Calculated properties

With PET-OMat-S (machine-learned potential), we obtain for YCo2Ge2 [I4/mmm] an E_form of -0.6 eV per atom.
Calculations on MoIrCo₃Ni₃ [#115] with HSE06 (remark: doubtful) yield an E_form of 0.0 eV per atom.
With r2SCAN, we obtain for SrCaNI [#160] a bulk modulus B_0 of 50 GPa.
Calculations on TaSn3S8 [P-3m1] (-0.5% biaxial strain in the (0001) plane) with HSE06+D3(BJ) yield a theoretical band gap of 0.0 eV.
Calculations on RuPtNiAl [F-43m] with AM05 (remark: doubtful: the average over energy may be far from the value at the Fermi level itself, and can even change the other way) yield a density of states within about 0.2 eV of the Fermi energy of 1.467 states/eV per atom.
Calculations on LiUFe₄P₄ [#65] with PBEsol yield an average volume per atom of 13 Å³/atom.
Calculations on Fe₂PdNi₆ [#12] with SevenNet-0 (machine-learned potential) yield a Voigt–Reuss–Hill shear modulus of 54.39 GPa, a Hill-averaged Young's modulus of 148.4 GPa, a Poisson's ratio (Voigt–Reuss–Hill average) of 0.364, a longitudinal wave velocity of the polycrystalline aggregate of 5.272 km s⁻¹, an isotropic aggregate V_S of 2.435 km s⁻¹ and a Debye temperature (elastic) of 362.1 K.
With B1WC, we obtain for 1T-hafnium diselenide (+1.5% uniaxial strain parallel to [11̄00]) a theoretical minimum direct band gap of 2.186 eV. As measured, unstrained HfSe2 (1T, P-3m1) has a smallest direct gap of 2.02 eV (reflectivity).
With HSE06, we obtain for rock salt aluminum nitride (-2% uniaxial strain parallel to [110]) an average volume per atom of 8 Å³/atom. As measured, unstrained AlN (P63mc) has a volume of 10.43 Å³/atom (diffraction).
Calculations on LaOs₂Zn₂C [#123] with PET-OMat-S (machine-learned potential) yield a Voigt–Reuss–Hill shear modulus of 90.53 GPa, a Hill-averaged Young's modulus of 228.2 GPa, an elastic stiffness constant C11 of 361.6 GPa, an elastic stiffness constant C12 of 103.8 GPa, an elastic stiffness constant C13 of 78.95 GPa and an elastic stiffness constant C33 of 225.4 GPa.
With LAK, we obtain for BaPtGe [#198] (remark: doubtful: it includes the strain energy of another functional's geometry) an E_form of -1.0 eV per atom.
With HSE06, we obtain for Ca₆HfS₈ [#225] an E_form of -2.2 eV per atom.
With PET-MAD-S 1.6+D3(BJ) (machine-learned potential), we obtain for alpha-nitrogen (N) (starting from the P213 structure) an average volume per atom of 22 Å³/atom.
Calculations on CuAg₂PCl₆ [#146] with r2SCAN+D3(BJ) yield a ρ of 2.820 g/cm3, an avg. NN distance r_NN of 2.175 angstrom, a length of lattice vector a of 6.872 angstrom and a mean Cu-site bond distance (CN = 3) of 2.202 angstrom.
With r2SCAN, we obtain for Zn₃Cd₃S₅Se [#1] (in the unit cell of Mg₃Zn₃S₅Se) a theoretical band gap of 2.1 eV.
With HSE06, we obtain for NdAuIn3 [I4mm] a density of states within about 0.2 eV of the Fermi energy of 0.223 states/eV per atom, a spin polarisation of the electronic states near the Fermi level of 4.89 % and a maximum atom-resolved spin moment of 3.102 Bohr magnetons.
Calculations on Ba₃Ga₂O₆ [#167] with HSE06 yield a theoretical minimum direct band gap of 4.316 eV.
With PBEsol, we obtain for Zr₂GeC MAX phase ((0001)-plane biaxial strain: +1.5%) a theoretical band gap of 0.0 eV.
With HSE06, we obtain for TiCr2S6 [C2/m] (-0.75% uniaxial strain along [010]) a magnetization M of 0.5 Bohr magnetons per atom.
Calculations on PtAgB₂F₈ [#164] with mBEEF yield a theoretical band gap of 0.0 eV.
With r2SCAN, we obtain for CdHg4Se3STe [C2221] (-2% biaxial strain in the (010) plane) a longest Te bond length in the first coordination shell of 2.806 angstrom and a strain perpendicular to the (010) plane of 2.983 %.
With mTASK, we obtain for zinc blende magnesium selenide ((001)-plane biaxial strain: -3%) a strong-absorption onset (α = 10 μm⁻¹) of 6.687 eV, a reflectance at 589 nm of 8.792 %, a refractive index n (λ = 589 nm) of 1.843, a k (589 nm) of 0.000, a refractive index n (λ = 193 nm) of 2.454 and a k (193 nm) of 0.106. When unstrained MgSe (halite type, Fm-3m) is measured, the refractive index is 2.48 (at 589 nm).
With HSE06, we obtain for BaBi2HfO6 [R3] an E_form of -2.2 eV per atom.
With HSEsol, we obtain for FeCo₁₀Ni [#25] (under 15 GPa pressure) a theoretical band gap of 0.0 eV.
With TASK, we obtain for MgSiS3 [C2/c] an electron band mass of 0.45 m_0.
With r2SCAN-L, we obtain for HfCrPd₆ [#123] a magnetization M of 0.4 Bohr magnetons per atom.
With HSE06, we obtain for Au₂Ge [#225] an average volume per atom of 20 Å³/atom.
With HSE06, we obtain for Hf₃C₂N [#164] an elastic stiffness constant C33 of 520.8 GPa, an elastic stiffness constant C44 of 205.9 GPa, a Poisson's ratio (Voigt–Reuss–Hill average) of 0.187, a longitudinal wave velocity of the polycrystalline aggregate of 6.388 km s⁻¹, an isotropic aggregate V_S of 3.963 km s⁻¹ and a Debye temperature (elastic) of 564.8 K.
Calculations on NaBi₂NbSe₆ [#12] with r2SCANh (remark: doubtful) yield a theoretical band gap of 0.7 eV.
Calculations on Pb3Zn5S6Se2 [P3m1] with r2SCAN yield an average volume per atom of 25 Å³/atom.
With rSCAN, we obtain for Hf₂VPt [#123] a density of states within about 0.2 eV of the Fermi energy of 1.004 states/eV per atom and a Fermi velocity averaged over the Fermi surface of 3.680 10⁵ m/s.
Calculations on SrLaZn₂Si₂ [#51] with r2SCAN yield a length of lattice vector a of 8.936 angstrom, a b of 4.230 angstrom, a lattice parameter c of 7.322 angstrom, a ρ of 4.962 g/cm3 and an avg. NN distance r_NN of 2.718 angstrom.